DFT results

| Formula | Symmetry | System | Theory | Remark | Result | experimental value |
|---|---|---|---|---|---|---|
| zinc-blende CdTe | F-43m | (110) surface, 11.5 Å film | DFT (r2SCAN) | - | electron affinity 3.69 eV | CdTe (cubic, F-43m): electron affinity = 4.28 eV |
| rock-salt SnTe | Fm-3m | (001) surface, 12.6 Å film | hybrid DFT (HSE06) | doubtful: the k-points may have missed a band edge, or a crossing of bands | calculated band gap 0.95 eV | bulk SnTe (NaCl type, Fm-3m): band gap = 0.18 eV (300 K) |
| rock-salt InN | Fm-3m | (001) surface, 11.8 Å film | DFT (LDA) | doubtful: it includes the strain energy of another functional's geometry | surface energy 1.13 J/m2 | - |
| Au4Cu | C2/m | (001) surface plane, d_slab = 11.7 Å | PET-OMAD-S (machine-learned potential) | - | surface energy 1.00 J/m2 | Cu0.2Au0.8 (alloy): mean surface energy = 1.14 J/m² (1123 K) |
| B1 rubidium fluoride | - | neutral fluorine vacancy defect, 32-atom host supercell | r2SCAN+rVV10 | - | net spin moment of the cell 1 μB; largest spin moment on one atom 0.019 μB | - |
| nickel | - | (111) surface plane, d_slab = 4.0 Å | DFT (PBE) | - | work function 4.94 eV | work function = 5.2 eV ((111) face) |
| TiSnSe4 | Pmn2_1 | - | optB88-vdW | - | density of states within about 0.4 eV of the Fermi level 0.396 states/eV per atom | - |
| calcium zirconium sulfide | R32 | - | DFT (PBE) | - | bulk modulus 66 GPa | - |
| IrNiCuAl3 | P4mm | (110) surface plane, d_slab = 4.2 Å | DFT (r2SCAN) | - | density of states within about 0.2 eV of the Fermi level 0.463 states/eV per atom | - |
| YRu2Si2 | I4/mmm | calcium substitutional on yttrium, site fraction 1/5 | r2SCAN+SOC | - | density of states within about 0.4 eV of the Fermi level 0.446 states/eV per atom | - |
| LaLuY2O6 | Pm | - | SCAN | - | volume 14.0 Å³/atom | - |
| Zr2W2C3 | R3m | Cl substituting for C (site 2 of 3), 1 in 12 | PET-MAD-S 1.6 (machine-learned potential) | - | substitution energy 1.71 eV | - |
| copper indium ditelluride | I-42d | (110) surface plane, d_slab = 8.9 Å | DFT (PBE) | - | electron affinity 4.03 eV | - |
| alpha-germanium(II) sulfide | - | free-standing 2D crystal, 3L | LDA+SOC | - | electron affinity 3.83 eV | GeS (Pnma): electron affinity = 4.11 eV (photoemission ionisation energy minus band gap) |
| rutile-type tungsten(IV) oxide | - | (001) surface plane, d_slab = 6.8 Å | DFT (PBE) | - | density of states within about 0.2 eV of the Fermi level 0.169 states/eV per atom | - |
| ordered Sn0.125Si0.875 | Amm2 | neutral tin vacancy defect, supercell of 32 atoms, under tin-rich conditions | PET-OMat-S (machine-learned potential) | - | formation energy 2.38 eV | - |
| ReNCl4 | I4 | neutral Re vacancy, 24-atom cell | DFT (PBEsol) | - | net spin moment of the cell 1 μB; largest spin moment on one atom 0.343 μB | - |
| hexagonal chromium disilicide | - | (0001) surface plane, d_slab = 4.2 Å | DFT (r2SCAN) | doubtful | work function 4.35 eV | CrSi2 (P6222): work function = 3.9 eV (approximate mid-value of reported values) |
| TiMo | Cmmm | - | DFT (PBE) | - | lattice constant a 3.177 Å; lattice constant b 4.669 Å; lattice constant c 4.308 Å; density 7.476 g/cm³; mean distance to the nearest neighbour 2.676 Å; shortest distance between two atoms 2.676 Å | - |
| IrPtCu2Al8 | P422 | - | DFT (PBEsol) | - | density 6.685 g/cm³; mean distance to the nearest neighbour 2.536 Å; lattice constant a 6.062 Å; lattice constant c 4.936 Å; mean distance from Pt to its 10 nearest neighbours 2.587 Å; mean distance from Ir to its 10 nearest neighbours 2.550 Å | - |
| rock-salt aluminium arsenide | - | (001) surface plane, d_slab = 13.1 Å | PBE+D3(BJ) | - | density of states within about 0.2 eV of the Fermi level 0.416 states/eV per atom | - |
| GeSiN2O | Cc | (010) surface plane, d_slab = 5.6 Å | PBE0@PBE | - | electron affinity 3.43 eV | - |
| PdNi2 | P-3m1 | - | revPBE | - | density of states within about 0.2 eV of the Fermi level 1.675 states/eV per atom; mean Fermi velocity 2.502 10⁵ m/s; spin polarisation near the Fermi level -77.28 %; largest spin moment on one atom 0.751 μB | - |
| rock-salt ZrN | Fm-3m | (001) surface, 15.9 Å film | DFT (PBEsol) | - | work function 2.35 eV | ZrN (Fm-3m): work function = 3.9 eV |